DFT results

compound  symmetry  case  functional  remark  WF [eV]  lab value
(010)-oriented ZrTiSi₄ surface  Amm2  7.1-Å-thick slab  LDA  -  4.57  -
(101̄0)-oriented dihafnium sulfide surface  P6₃/mmc  5.9-Å-thick slab  PBE  -  3.97  -
(112̄0)-oriented TaWMoP₃ surface  P3m1  6.5-Å-thick slab  PBEsol  -  4.49  -
(112̄0)-oriented HfMoN₂ surface  P6̄m2  4.4-Å-thick slab  PBE  -  3.48  -
TiSi  Cmmm  (010) surface, 6.2 Å film  PBE  -  3.56  -
(110)-oriented fluorite-type cobalt disilicide surface  -  3.8-Å-thick slab  PW91  -  4.81  CoSi2 (Fm-3m): work function = 4.55 eV (polycrystal)
ScCu3  I4/mmm  (100) surface, 3.9 Å film  LDA  -  3.63  -
(010)-oriented TaNbAsP surface  Imm2  6.8-Å-thick slab  r²SCAN  -  4.78  -
Fe2Co  Fmmm  (100) surface, 5.6 Å film  PBEsol  -  4.16  -
(001)-oriented B20 cobalt monosilicide surface  -  8.9-Å-thick slab  LDA  -  4.75  CoSi (P213): work function = 4.87 eV (polycrystal)
CuSe  F-43m  (110) surface, 5.7 Å film  PBE+D4  -  5.73  -
ZrTiGe2  P-6m2  (11-20) surface, 5.9 Å film  PBE  -  4.02  -
NiAl  R-3m  (10-10) surface, 5.5 Å film  PBEsol  -  4.41  NiAl (CsCl structure (B2), Pm-3m): work function = 4.81 eV ((110) face, photoemission low-energy cutoff)
(010)-oriented Pt₂GeSi surface  Pmn2₁  11.6-Å-thick slab  PBE  -  4.75  -
(112̄0)-oriented Ni₂SbAs surface  P6̄m2  5.6-Å-thick slab  LDA  -  4.83  -
MnCoPdNi  Pmm2  (110) surface, 8.5 Å film  r²SCAN  -  4.62  -
(100)-oriented TiMo₅ surface  P2/m  8.3-Å-thick slab  WC  -  3.40  -
(311)-oriented fcc copper surface  -  7.5-Å-thick slab  PBE  -  4.17  work function = 4.42 eV ((311) face)
SnGeTeSe₃  -  nanosheet  PBEsol  doubtful  5.48  -
(101̄0)-oriented WAs surface  P6₃mc  7.9-Å-thick slab  r2SCAN+rVV10  -  4.53  -
(010)-oriented GeSi₂C₂Sn surface  Cm  5.2-Å-thick slab  PBE  -  4.84  -
marcasite-type RuSb2  Pnnm  (010) surface, 16.7 Å film  r²SCAN  -  4.77  -
(001)-oriented MnP-type nickel monosilicide surface  -  11.2-Å-thick slab  vdW-DF-C09  -  4.38  NiSi (Pnma): work function = 4.84 eV
(010)-oriented WMoGeSi₃ surface  Amm2  6.9-Å-thick slab  LDA  -  4.39  -